Computed values

GGA-PBEsol gives HfTi3O8 (I-42m) a computed band gap of 2.5 eV. GGA-PBEsol gives NbWTi2O8 (P2/m) a computed band gap of 0.0 eV. PW91 predicts that WP (tungsten phosphide) (P63mc) has a computed band gap of 0.0 eV. When WP (B31, Pnma) is measured, the band gap is 0 eV (a metal, no gap). DFT-LDA predicts that wurtzite AlP (P63mc) has a computed band gap of 1.8 eV. When AlP (F-43m) is measured, the band gap is 2.5 eV (300 K). HSE06@PBE gives CaTe (calcium telluride) (P63/mmc) a computed band gap of 2.8 eV. As measured, CaTe (Fm-3m) has an optical gap of 4.1 eV. revTPSS predicts that TiMo intermetallic (Cmmm) has a computed band gap of 0.0 eV. r2SCANh gives S1 Te1 Zn2 (P3m1) (ordered P3m1 structure with 25% unlike-atom pairs) a computed band gap of 1.4 eV. Experiment gives ZnS0.5Te0.5 (alloy) a band gap of 2.36 eV. PBE0@PBE gives ferroelectric orthorhombic HfO2 (strained +4.5% in shear between [100] and [010]) a computed band gap of 7.0 eV. In the lab, unstrained HfO2 (phase not stated) shows a band gap of 5.8 eV (approximate value). PBE0@PBE gives Rb4SnS4 (P-43m) (on the lattice of Cs4SnS4) a computed band gap of 3.7 eV. r2SCAN meta-GGA gives YScIn2N4 (yttrium scandium indium nitride) (R-3m) a computed band gap of 1.5 eV. HSEsol gives Pb3ZrTi2O9 (Pmm2) a computed band gap of 3.3 eV. HSE06@PBE gives zincblende ZnS (uniaxially strained by -0.5% along [110]) a computed band gap of 3.1 eV. When unstrained ZnS (zincblende, F-43m) is measured, the band gap is 3.7 eV (300 K). LAK predicts that PtPdSi2 (P21/m) has a computed band gap of 0.0 eV. HSEsol gives ScGa3N4 (scandium gallium nitride) (P-6m2) (at a pressure of 6 GPa) a computed band gap of 2.3 eV. GGA-PBEsol gives C2 Si1 Sn1 (P63mc) (+1.5% [11-20] uniaxial strain, lateral dimensions fixed) a computed band gap of 1.4 eV. mBJ gives Ge1 O4 Zr1 (Cmmm) (uniaxially strained by +3% along [100]) a computed band gap of 2.8 eV. HSE06@PBE gives InAl3O6 (Cm) (+2.4% biaxial strain in the (010) plane) a computed band gap of 4.7 eV. DFT-LDA gives Ge5 N8 Si1 (R-3m) ((0001) plane strained biaxially by +3%) a computed band gap of 1.3 eV. GGA-PBEsol predicts that an atomically thin sheet of Bi1 Sb2 Sc1 Te6 (strained +1% along both in-plane axes) has a computed band gap of 0.8 eV. r2SCAN+rVV10 gives Pt3 S2 Se4 (C2/m) a computed band gap of 0.0 eV. GW (G0W0@PBEsol) predicts that Al1 B3 N4 (Pm) (uniaxially strained by -2% along [100]) has a computed band gap of 4.2 eV. GGA-PBE predicts that Sc6ZnInC2 (scandium zinc indium carbide) (P4/mmm) has a computed band gap of 0.0 eV. HSEsol predicts that 3R-AgInO2 has a computed band gap of 1.4 eV. Measurements on it find an optical gap of 2.1 eV (from a Tauc plot, at an unstated temperature, by diffuse reflectance, on a powder). optB88-vdW predicts that PbPtS4 (lead platinum sulfide) (P-3m1) (at the lattice parameters of SnPtS4) (remark: doubtful: so small a gap may close between the k-points) has a computed band gap of 0.0 eV. GGA-PBE predicts that SnGe3 (tin germanide) (R3m) (uniaxially strained by +1% along [0001]) has a computed band gap of 0.0 eV. DFT-LDA gives LiGaS2 (lithium gallium sulfide) (Cm) a computed band gap of 0.5 eV. As measured, LiGaS2 (Pna21) has a band gap of 4.15 eV. WC predicts that LiI (P63mc) has a computed band gap of 4.3 eV. Experimentally, LiI (P63mc) has an optical gap of 6.12 eV (film, exciton spectrum). HSE06 hybrid DFT predicts that Ba1 Hf1 O6 Sn1 Zr1 (I-4) has a computed band gap of 3.7 eV. r2SCAN meta-GGA gives Si2GeSn (Pmm2) a computed band gap of 0.3 eV. B3LYP gives S1 Sb2 Se1 Te1 (R3m) ((0001) plane strained biaxially by +0.75%) (remark: doubtful: the step to a band edge, which was taken from another method's bands, may not hold here) a computed band gap of 1.0 eV. r2SCAN meta-GGA gives Br1 P1 Ti1 (P3m1) a computed band gap of 1.3 eV. r2SCAN meta-GGA predicts that Ca3Pb intermetallic (Pm-3m) ((110) plane strained biaxially by -1%) has a computed band gap of 0.0 eV.